Calculated properties

Calculations on AuGaSSe [I2₁2₁2₁, No. 24] with GGA-PBE yield a lowest optical phonon at the zone centre (negative if imaginary) of -30.81 cm⁻¹.
With r²SCAN, we obtain for TiVO₄ [Cmmm, No. 65] a density of states within about 0.2 eV of the Fermi level of 0.450 states/eV per atom, a spin polarisation near the Fermi level of 100 % and a largest spin moment on one atom of 1.014 μB.
When unstrained GaN (P63mc) is measured, the highest zone-centre phonon is 692 cm⁻¹ (300 K, inelastic x-ray scattering). Calculations on hexagonal gallium nitride (+1.6% biaxial strain in the (10-10) plane) with GFN1-xTB (tight binding) (remark: without LO-TO splitting) yield a highest zone-center phonon of 441 cm⁻¹.
Calculations on RuCo₂NiSi₈ [R3m, No. 160] (-3% uniaxial strain along [1-100], other dimensions held) with GGA-PBE yield a mean distance to the nearest neighbour of 2.290 Å, a shortest distance from Ni to its first shell of neighbours of 2.301 Å and a longest distance from Ni to its first shell of neighbours of 2.363 Å.